DFT results

According to rigid-ion Morse (force field), polar orthorhombic zirconium(IV) oxide (-2% biaxial strain in the (001) plane) has a volume per atom of 11.1 Å³ per atom. Experimentally, unstrained ZrO2 (Pca21) has a volume of 11.28 Å³/atom (diffraction).
At the r2SCAN level, GeSi3C3Sn in Cm, #8 (+0.75% biaxial strain in the (001) plane) shows a volume per atom of 14.2 Å³ per atom.
At the MACE-MPA-0 (machine-learned potential) level, ZrTiO4 (zirconium titanate) in Pmc21, #26 (remark: doubtful: it relaxed to a cell whose proportions differ from the given one's by over 8%) shows a volume per atom of 11.9 Å³ per atom.
At the PBEsol level, Li2YInO4 in I-4m2, #119 shows a volume per atom of 11.6 Å³ per atom.
At the GFN1-xTB (tight binding) level, Pb4SnSe5 in I4/mmm, #139 shows a volume per atom of 25.2 Å³ per atom.
At the MEAM (force field) level, MnFeNi in P3m1, #156 (-2.25% uniaxial strain along [0001]) shows a volume per atom of 11.6 Å³ per atom.
According to PBE+U, Li3Mn8O16 in P-4m2, #115 has a volume per atom of 10.9 Å³ per atom.
According to TPSS, SnGe2O6 in C2 (-1% biaxial strain in the (010) plane) has a volume per atom of 15.5 Å³ per atom.
According to PBEsol, SnGe5Si10 in P1, #1 (-2.4% uniaxial strain along [010]) has a volume per atom of 21.4 Å³ per atom.
According to PBE, CsCl-type ruthenium monoaluminide has a volume per atom of 13.6 Å³ per atom. Experimentally, RuAl (Pm-3m) has a volume of 13.39 Å³/atom (diffraction).
At the PET-OMAD-S (machine-learned potential) level, Hg2Mg2S3Se in P3m1, #156 shows a volume per atom of 24.8 Å³ per atom.
According to r2SCAN, HgCd3S2Se2 in P3m1 (-1% biaxial strain in the (0001) plane) has a volume per atom of 27.0 Å³ per atom.
At the PBEsol level, CdHgSSe in R3m, #160 (-2% biaxial strain in the (0001) plane) shows a volume per atom of 26.3 Å³ per atom.
According to PBEsol, HfTi3N4 in Pm-3m, #221 has a volume per atom of 9.9 Å³ per atom.
According to PBEsol, In2GaAlP4 in P1, #1 (P1 order with 58% unlike pairs) has a volume per atom of 22.7 Å³ per atom.
At the PBEsol level, Zn2SSe in P3m1, #156 (-3% biaxial strain in the (0001) plane) shows a volume per atom of 20.0 Å³ per atom.
According to PBE, L10 CoPd (spins ferromagnetic) has a volume per atom of 13.3 Å³ per atom.
At the PBEsol level, PbFe2SnO6 in P4/mmm (at 1.5 GPa) shows a volume per atom of 10.9 Å³ per atom.
At the r2SCAN level, CaZrPd4P4 in C2/m, #12 shows a volume per atom of 16.1 Å³ per atom.
At the PBE level, epsilon-elemental iron shows a volume per atom of 10.3 Å³ per atom. Experimentally, Fe (Im-3m) has a volume of 11.73 Å³/atom (diffraction).
At the PBEsol level, SrCaCd4P4 in C2/m, #12 shows a volume per atom of 22.4 Å³ per atom.
At the SevenNet-l3i5 (machine-learned potential) level, SnZrO3 in P4mm, #99 shows a volume per atom of 15.1 Å³ per atom.
According to WC, fluorite-type lutetium dihydride in Fm-3m, #225 (-3% biaxial strain in the (001) plane) has a volume per atom of 9.8 Å³ per atom. As measured, unstrained LuH2 (Fm-3m) has a volume of 10.62 Å³/atom (diffraction).
According to r2SCAN, Pb2SnTiO6 in P4mm, #99 has a volume per atom of 13.0 Å³ per atom.